Q: What does PBE give for InGaAsSb in Pmm2 (+1.2% biaxial strain in the (001) plane)?
A: The volume is 30.2 Å3/atom.

Q: What does PBE give for B1 ZnO?
A: The volume is 10.2 Å3/atom.
In the lab, ZnO (P63mc) shows a volume of 11.90 Å³/atom (293 K, diffraction).

Task: estimate the revPBE result for ZnAl₂ in I4/mmm (at 4 GPa).
Answer: volume 15.6 Å3/atom

Task: estimate the r2SCAN result for Ti₃InN₄ in Pm3̄m.
Answer: volume 10.4 Å3/atom